Computed values

Q: What does LDA give for Co3Pt2Ni3 [P-4m2]?
A: The lattice parameter along the a axis is 3.570 Å, the c-axis length is 7.125 Å, the D_calc is 13.59 g cm⁻³, the average nearest-neighbor distance is 2.516 Å, the shortest Co–X distance (X in the first shell) is 2.513 Å and the longest Co bond length in the first coordination shell is 2.530 Å.

Task: estimate the revPBE result for VAl [P-6m2, #187] ((0001)-plane biaxial strain: +3%).
Answer: mean atomic volume 15.5 Å³ per atom

Task: estimate the PBE result for WMo3S4Se4 [P3m1, #156] ((0001)-plane biaxial strain: -2.4%).
Answer: calculated smallest direct gap 1.613 eV

Task: estimate the PBE+D3 result for InB6Sb7 [Fmm2, #42].
Answer: mean atomic volume 24.0 Å³ per atom

Task: estimate the r2SCAN result for BiP [R3m].
Answer: mean atomic volume 26.1 Å³ per atom

Task: estimate the r2SCAN result for CoPtNi2Si4 [Pm] (-1% uniaxial strain along [001]).
Answer: mean atomic volume 12.6 Å³ per atom

Task: estimate the PBE+U result for CaMnB3O7 [Cmme].
Answer: highest spin magnetic moment among all atomic sites 3.880 μB

Q: What does LDA give for InAl3O6 [Cm] (on the lattice of InGa3O6) (remark: doubtful)?
A: The hole effective mass (harmonic mean over directions) is 1.293 m_e.

Q: What does MACE-MPA-0 (machine-learned potential) give for BaSrRu2O6 [Amm2, #38] (remark: without LO-TO splitting)?
A: The ω_max(Γ) is 526 cm^-1.

Q: What does r2SCAN give for In2Ga2AlAs5 [Cm, #8] (+1.5% [001] uniaxial strain)?
A: The lattice parameter along the a axis is 21.45 Å, the lattice parameter b is 4.107 Å, the c-axis length is 5.921 Å, the D_calc is 5.105 g cm⁻³, the average nearest-neighbor distance is 2.491 Å and the shortest In–X distance (X in the first shell) is 2.610 Å.

Task: estimate the PET-OMat-S (machine-learned potential) result for Ti8C5 [R-3m, #166] (P = 4 GPa).
Answer: mean atomic volume 12.2 Å³ per atom

Task: estimate the MACE-MPA-0+D3(BJ) (machine-learned potential) result for TiSn3S3Se5 [P3m1, #156] ((0001)-plane biaxial strain: +1%).
Answer: ΔE vs. the undeformed cell 1.992 meV/atom and mean in-plane normal stress in the tension-positive convention 1.332 GPa

Q: What does PBE give for MgCaO2 [Ama2]?
A: The mean atomic volume is 15.5 Å³ per atom.

Q: What does PBE give for PbPdO2 (lead palladium oxide) [Imma, #74]?
A: The density of states within about 0.4 eV of the Fermi energy is 0.115 states/eV per atom.

Task: estimate the HSEsol result for rutile tantalum dioxide.
Answer: calculated band gap 0.00 eV
When TaO2 (P42/mnm) is measured, the band gap is 0.3 eV (film, spectroscopic ellipsometry).

Task: estimate the vdW-DF2 result for W4S7Te [Cm, #8].
Answer: hole effective mass (harmonic mean over directions) 0.749 m_e

Task: estimate the PBE+U result for GdNdFe12P7 [P-6, #174].
Answer: formation energy per atom -0.69 eV per atom

Task: estimate the PET-OMat-S (machine-learned potential) result for K2TiMoO6 [P4/mmm, #123] (remark: without LO-TO splitting).
Answer: ω_max(Γ) 714 cm^-1

Task: estimate the PBE result for A15 Mo3Si [Pm-3n] (-3% biaxial strain in the (110) plane).
Answer: D_calc 9.214 g cm⁻³, average nearest-neighbor distance 2.486 Å, shortest Mo–X distance (X in the first shell) 2.378 Å, longest Mo bond length in the first coordination shell 3.035 Å and out-of-plane strain normal to (110) 2.672 %
In the lab, unstrained Mo3Si (A15, Pm-3n) shows a density of 8.9 g/cm³.

Q: What does HSE06@PBE give for Sr2OCl2 [Cmmm, #65] (P = 6 GPa)?
A: The calculated band gap is 4.92 eV.

Q: What does PBE give for In2AlPSb2 [P3m1, #156] (in the unit cell of In2GaPSb2)?
A: The average nearest-neighbor distance is 2.649 Å and the mean distance between the aluminum site and the 4 closest atoms is 2.699 Å.

Task: estimate the PBEsol result for InGaAs2 [Cm, #8] ((001)-plane biaxial strain: -2%).
Answer: lattice parameter along the a axis 17.70 Å, lattice parameter b 4.069 Å, c-axis length 8.441 Å, D_calc 5.626 g cm⁻³, average nearest-neighbor distance 2.477 Å and shortest In–X distance (X in the first shell) 2.572 Å

Task: estimate the PBEsol result for KTlAl2F8 [Cmmm].
Answer: lattice parameter along the a axis 7.178 Å, lattice parameter b 7.178 Å, c-axis length 6.257 Å, D_calc 4.629 g cm⁻³, average nearest-neighbor distance 1.980 Å and shortest K–X distance (X in the first shell) 2.873 Å

Q: What does PBE give for MgMnSeTe [Pm, #6]?
A: The magnetic moment is 0.00 μB/atom.